{"formula": "PbCdS₂", "sg": "P4̄m2", "xc": "LDA", "average volume per atom [A^3/atom]": 28.3}
{"formula": "AlTi", "sg": "P4/nmm", "case": "2 + 2 superlattice", "xc": "GGA-PBEsol", "resistivity ρ at 300 K [μΩ cm]": 45.5, "measured": "AlTi (P4/mmm): resistivity = 31 μΩ cm (295 K)"}
{"formula": "cubic LuH₂", "xc": "revPBE", "DOS within ~0.2 eV of E_F [states/eV per atom]": 0.190, "⟨v_F⟩ [10⁵ m/s]": 7.262}
{"formula": "rock-salt ZrC", "xc": "GGA-PBEsol", "resistivity ρ at 300 K [μΩ cm]": 16.1, "measured": "resistivity = 70 μΩ cm (cubic)"}
{"formula": "antifluorite Li₂Te", "sg": "Fm3̄m", "case": "at 4.5 GPa", "xc": "PBEsol on HSE06 bands with spin–orbit coupling", "300 K electron mobility averaged over x, y and z [cm2/V·s]": 232.2, "isotropically averaged hole mobility (T = 300 K) [cm2/V·s]": 99.84}
{"formula": "3C-SiC", "xc": "GGA-PBE", "hole effective mass (harmonic mean over directions) [mₑ]": 0.492, "measured": "hole mass = 0.45 m_e (3C)"}
{"formula": "MoVTa₂C₂", "sg": "P3m1", "xc": "GGA-PBEsol", "DOS within ~0.2 eV of E_F [states/eV per atom]": 0.411, "G_VRH [GPa]": 133.5, "Young's modulus E in the Hill approximation [GPa]": 342.5, "elastic modulus C11 [GPa]": 484.1, "elastic modulus C12 [GPa]": 163.2, "elastic modulus C13 [GPa]": 147.1}
{"formula": "SnSiO₄", "sg": "Cmmm", "xc": "PBE0@PBE", "calculated band gap E_g [eV]": 4.78}